According to r2SCAN, chalcopyrite silver indium selenide in I-42d (uniaxial strain ∥ [001]: +2.4%) has an atomic volume of 28.2 A^3/atom. As measured, unstrained AgInSe2 (I-42d) has a volume of 27.27 Å³/atom (diffraction). According to PBEsol, YNiCuZn in R3m (+2% uniaxial strain along [11-20], other dimensions held) has an electronic DOS in a window of about ±0.2 eV centered on the Fermi energy of 0.565 states/eV per atom, an average Fermi velocity of 5.115 10⁵ m/s, a strain energy per atom of 3.433 meV per atom and an axial stress under uniaxial loading (tensile positive) of 3.348 GPa.